Computed values

Crystal; Symmetry; System; lab value; Method; Remark; Result
C4H5N3O2; P1; -; -; r2SCAN+D3(BJ); -; computed E_gap 2.43 eV
orthorhombic W2Nb4Si3Ge; No. 71; -; -; DFT-r2SCAN; -; "density of states within about 0.4 eV of the Fermi energy 0.552 states/eV per atom; energy per atom referenced to the Amm2 atomic arrangement -0.763 meV atom⁻¹"
gupeiite (triiron silicide); -; -; C12 156 GPa (single crystal, 293 K, ultrasonic), C44 135 GPa (single crystal, 293 K, ultrasonic), ordered moment 1.2 μB (for Fe); rVV10; -; "elastic modulus C12 174.0 GPa; elastic modulus C44 144.4 GPa; maximum site-projected spin moment 2.466 μ_B; Poisson's ratio (Voigt–Reuss–Hill average) 0.299"
tetragonal lanthanum manganese germanide LaMnGe; No. 129; [001] axis strained uniaxially by +1%; -; DFT-HSE06; -; magnetic moment 1.27 μB per atom
BaSrFeSbO6; F-43m; -; -; HSE06+BSE; -; "electron–hole binding energy of the lowest direct excitonic state 0.659 eV; index of refraction at 589 nm (excitons included) 2.234"
orthorhombic rubidium lithium zirconium selenide Rb2Li2ZrSe4; No. 21; -; -; DFT-r2SCAN; -; "polycrystalline shear modulus in the Voigt-Reuss-Hill approximation 9.79 GPa; E_VRH 24.64 GPa; Poisson's ratio (Voigt–Reuss–Hill average) 0.259; polycrystalline longitudinal sound velocity 2.886 km s⁻¹; transverse sound velocity v_t of the polycrystalline aggregate 1.647 km s⁻¹"
trigonal Sb2NaTe4; No. 156; -; -; DFT-r2SCAN; doubtful: it includes the strain energy of another functional's geometry; formation energy per atom -0.13 eV per atom
tetragonal Ag4TeS5; No. 87; -; -; DFT-PBEsol; -; cell volume per atom 18.5 Å3/atom